DFT results

cubic CdCo$_{3}$N (Pm$\bar{3}$m), NSP calculation by r2SCAN (remark: doubtful: it includes the strain energy of another functional's geometry) -> energy relative to the ferromagnetically initialized state 237.8 meV per Co atom
trigonal CoCuNi$_{2}$ (P3m1) by r2SCAN (remark: doubtful: it includes the strain energy of another functional's geometry) -> heat of formation 0.05 eV per atom
trigonal MgO$_{3}$Zn$_{2}$ (P3m1) by rigid-ion Morse (force field) -> volume 11.8 Å³/atom
tetragonal F$_{6}$MnNaV (P4$_{2}$nm) by LAK -> net spin moment 0.78 μB per atom
monoclinic AlGaS$_{6}$Sc$_{2}$ (Cm) by LDA -> effective mass of electrons 0.43 m₀
trigonal As$_{2}$B$_{3}$InN$_{2}$ (P3m1) by GFN1-xTB (tight binding) (remark: without LO-TO splitting) -> maximum zone-center phonon frequency (no LO-TO splitting) 870 1/cm
monoclinic BiHgO$_{2}$ (C2/m) by PBE+D3 (remark: doubtful: it includes the strain energy of another functional's geometry) -> heat of formation -0.82 eV per atom
trigonal C$_{6}$Nb$_{3}$Si$_{2}$Zr (P3m1) by PET-OMAD-S (machine-learned potential) -> heat of formation 0.03 eV per atom
hexagonal MoReSe$_{4}$ (P$\bar{6}$m2), at 2 gigapascals by PBE -> D(E) averaged from about 0.2 eV below to about 0.2 eV above E$_{F}$ 0.501 states/eV per atom
Chevrel phase InMo$_{6}$S$_{8}$, biaxially strained by -0.75% in the (0001) plane by PBEsol (remark: doubtful) -> D(E) averaged from about 0.4 eV below to about 0.4 eV above E$_{F}$ 0.526 states/eV per atom
orthorhombic Ge$_{4}$ScTa (F222) by vdW-DF-cx -> D(E) averaged from about 0.2 eV below to about 0.2 eV above E$_{F}$ 0.350 states/eV per atom
WC-type CV, biaxially strained by +1% in the (0001) plane by WC -> net spin moment 0.33 μB per atom
monoclinic Si$_{4}$WZr (P2) by r2SCAN -> theoretical electronic band gap 0.00 eV
marcasite-type FeP$_{2}$, biaxially strained by +1.5% in the (001) plane by HSE06 -> theoretical electronic band gap 1.69 eV; vs expt.: unstrained FeP2 (Pnnm): band gap 0.37 eV
orthorhombic MoS$_{4}$Ti (Cmmm) by SCAN (remark: doubtful: it includes the strain energy of another functional's geometry) -> heat of formation -0.93 eV per atom
monoclinic ordered MoSe$_{0.25}$Te$_{1.75}$ (Pm) by rev-vdW-DF2 (remark: doubtful) -> hole eff. mass (directional harmonic avg.) 2.039 m₀
In4Al2P3Sb3 (Cm), +3.6% uniaxial strain along [100], other dimensions held by PBEsol+D3(BJ) -> theoretical electronic band gap 0.00 eV
Ga3PAsSb (P3m1) by PET-OMAD-S (machine-learned potential) -> elastic constant C$_{44}$ 31.20 GPa, Poisson's ratio from the Hill-averaged bulk and shear moduli 0.262, Vickers hardness predicted by an empirical model 5.221 GPa, polycrystalline longitudinal elastic wave velocity v$_{l}$ 4.573 km/s, polycrystalline transverse sound velocity 2.598 km/s, elastic Debye temperature θ$_{D}$ 299.8 K
Mo₂SSeTe₂ (P6̄m2, hexagonal), P-6m2 order with 0% unlike pairs by PBE0 (remark: doubtful: it includes the strain energy of another functional's geometry) -> ΔE relative to the P3m1 configuration 2.928 meV/atom
trigonal Cu$_{2}$PbS$_{5}$Sn (P3m1), at 2 gigapascals by rSCAN -> D(E) averaged from about 0.2 eV below to about 0.2 eV above E$_{F}$ 0.642 states/eV per atom
FePt2Ni9 (Cmmm), +4.5% biaxial strain in the (001) plane by SevenNet-0 (machine-learned potential) -> total energy per atom referenced to zero strain 16.93 meV/atom, mean in-plane stress (negative in compression) 4.044 GPa
orthorhombic ordered Sn$_{0.5}$Si$_{0.5}$O$_{2}$ (Cmmm), +0.5% strain applied along the [001] axis by PBEsol -> total energy per atom referenced to zero strain 0.264 meV/atom, uniaxial stress σ (positive in tension) 1.846 GPa
ScInN2 (C2/m) by PBE -> volume 12.3 Å³/atom
tetragonal AgAl (P4/nmm) by RPBE -> volume 17.5 Å³/atom; vs expt.: AgAl (R-3m): volume 17.18 Å³/atom (diffraction)
WC-type NNb, at 6 gigapascals by PBEsol -> D(E) averaged from about 0.2 eV below to about 0.2 eV above E$_{F}$ 0.119 states/eV per atom, free-carrier plasma energy averaged over all directions 1.747 eV, ρ × λ (directional average) 53.31 10⁻¹⁶ Ω m², basal-plane resistivity scaling figure of merit (ρ$_{0λ}$) 47.87 10⁻¹⁶ Ω m², (ρλ)_c 68.99 10⁻¹⁶ Ω m²; vs expt.: NNb (Fm-3m): plasma energy 9.15 eV (film, Drude-Lorentz fit to a published dielectric function)
Pb2SSe (P4/mmm) by PBE -> total-energy difference E − E_R$\bar{3}$m 11.53 meV/atom
cinnabar-type HgTe, biaxially strained by -2% in the (0001) plane by PET-OMat-S+D3(BJ) (machine-learned potential) (remark: without LO-TO splitting) -> maximum zone-center phonon frequency (no LO-TO splitting) 166 1/cm; vs expt.: HgTe (zinc blende, F-43m): highest zone-centre phonon 116 cm⁻¹ (film, 1.5 K, resonant Raman scattering)
SrIr2 (Fd-3m), +2% biaxial strain in the (001) plane by SCAN -> D(E) averaged from about 0.2 eV below to about 0.2 eV above E$_{F}$ 1.051 states/eV per atom
rock-salt AgCl (Fm$\bar{3}$m), biaxially strained by -1% in the (111) plane by PBE -> a 5.597 Å, density ρ 5.433 g/cm3, mean nearest-neighbor separation 2.798 Å, d$_{min}$(Ag–first shell) 2.798 Å, distance from silver to the furthest atom in its first coordination sphere 2.798 Å, relative change in the (111) interplanar spacing 1.498 %; vs expt.: unstrained AgCl (chlorargyrite, Fm-3m): density 5.55 g/cm³; unstrained AgCl (cubic, Fm-3m): a = 5.55 Å
tetragonal AuInO (P$\bar{4}$2m) by PBEsol -> density ρ 9.234 g/cm3, distance from oxygen to the furthest atom in its first coordination sphere 2.192 Å
trigonal CCrN$_{2}$Ti$_{2}$ (P$\bar{3}$m1) by r²SCAN+rVV10 -> D(E) averaged from about 0.2 eV below to about 0.2 eV above E$_{F}$ 0.253 states/eV per atom, spin polarization near the Fermi level -12.10 %, maximum spin magnetic moment on a single atom 2.606 μB
SeTeW, freestanding sheet, constrained to the WTeS lattice by PBEsol -> E$_{vac}$ − E$_{CBM}$ 3.50 eV